Calculated properties

monoclinic Hg2CdS2Se (C2, no. 5), neutral vacant S site (Va_S), supercell size: 24 atoms
functional: HSE06+D3(BJ)
calculated widest gap in the density of states around EF: 1.846 eV
calculated occupied-unoccupied gap: 1.846 eV

cubic Cu3Gd3Sb4 (I-43d, no. 220), Si atom occupying a Sb lattice site (Si_Sb), 1-in-16 replacement
functional: HISS
remark: doubtful
calculated widest gap in the density of states around EF: 0.392 eV

monoclinic MgB7 (magnesium heptaboride) (C2/m, no. 12)
functional: HISS
calculated widest gap in the density of states around EF: 2.501 eV
calculated occupied-unoccupied gap: 2.501 eV
expt.: MgB7 (Imma): band gap = 1.9 eV (single crystal, UV-vis spectroscopy)

trigonal RbInMo2O8 (rubidium indium molybdate) (P-3m1, no. 164)
functional: hybrid DFT (HSE06)
calculated widest gap in the density of states around EF: 5.707 eV
calculated occupied-unoccupied gap: 5.707 eV

chalcopyrite zinc silicon arsenide, Fe atom occupying a Si lattice site (Fe_Si), 1-in-8 replacement
functional: DFT (r2SCAN)
calculated widest gap in the density of states around EF: 0.226 eV
calculated occupied-unoccupied gap: 0.000 eV
expt.: undoped ZnSiAs2 (I-42d): band gap = 1.74 eV (experimental pseudodirect gap quoted from Landolt-Börnstein)

rhombohedral Al3Ga4P3As4 (R3m, no. 160), neutral interstitial P (P_i), supercell size: 42 atoms
functional: AK13
remark: doubtful
calculated widest gap in the density of states around EF: 1.104 eV

orthorhombic ZnMg5O6 (Pmmm, no. 47), N atom occupying an O lattice site (N_O) (site 3 of 4), 1-in-24 replacement
functional: DD-RSH-CAM
remark: doubtful
calculated widest gap in the density of states around EF: 3.723 eV

LiZnCl3, neutral Cl vacancy (4-fold site) in a sheet, 40-atom cell
functional: HISS
calculated widest gap in the density of states around EF: 3.559 eV
calculated occupied-unoccupied gap: 2.212 eV
total magnetic moment per cell: 1 μ_B
maximum site-projected spin moment: 0.232 μ_B